{"compound": "SnZnSe2", "space_group": "P4/mmm", "method": "rSCAN", "remark": "doubtful: it includes the strain energy of another functional's geometry", "energy of formation [eV per atom]": 0.02}
{"compound": "Sn₃BrI₅", "space_group": "P3m1", "method": "rVV10", "hole mass (harmonic mean over directions) [m_e]": 0.795, "shear modulus (Hill average) [GPa]": 7.27, "Young's modulus (Hill average) [GPa]": 19.12, "elastic constant C11 [GPa]": 28.40, "elastic constant C12 [GPa]": 12.66}
{"compound": "rock-salt GaN", "system": "uniaxial ε_[111] = +1.6%, ε⊥ = 0", "method": "GGA-PBE", "energy relative to the unstrained cell [meV/atom]": 3.691, "uniaxial stress, positive in tension [GPa]": 7.511}
{"compound": "rutile-type WO₂", "system": "(001) in-plane biaxial strain of -1.5%", "method": "LDA", "volume [Å³ per atom]": 10.6, "experimental value": "unstrained WO2 (P21/c): volume = 11.09 Å³/atom (diffraction)"}
{"compound": "Si2N2O", "space_group": "Cmc21", "system": "+2.4% biaxial strain in the (001) plane", "method": "GGA-PBEsol", "volume [Å³ per atom]": 12.5, "experimental value": "unstrained Si2N2O (Cmc21): volume = 11.76 Å³/atom (diffraction)"}
{"compound": "SnHfS4", "space_group": "P3m1", "method": "HSE06@PBE", "calculated smallest direct gap [eV]": 2.509}
{"compound": "Al₃PAs₂", "space_group": "Cm", "method": "PET-OMat-S (machine-learned potential)", "longitudinal speed of sound in a polycrystal [km/s]": 6.290, "transverse speed of sound in a polycrystal [km/s]": 3.595, "elastic Debye temperature [K]": 420.6}
{"compound": "WTa₇", "space_group": "P2/m", "method": "PET-OMat-S (machine-learned potential)", "energy of formation [eV per atom]": -0.01}
{"compound": "spinel CdIn2O4", "space_group": "Fd-3m", "system": "-2% biaxial strain in the (110) plane", "method": "RPBE", "volume [Å³ per atom]": 14.8, "experimental value": "unstrained CdIn2O4 (Fd-3m): volume = 13.75 Å³/atom (diffraction)"}
{"compound": "InGaN₂", "space_group": "R-3m", "method": "r²SCAN", "remark": "without LO-TO splitting", "top optical phonon [cm⁻¹]": 593}
{"compound": "ScInGaN₃", "space_group": "I4mm", "method": "GGA-PBE", "volume [Å³ per atom]": 11.6}
{"compound": "Sn2Ge5Te7", "space_group": "C2/m", "method": "LDA", "volume [Å³ per atom]": 26.8}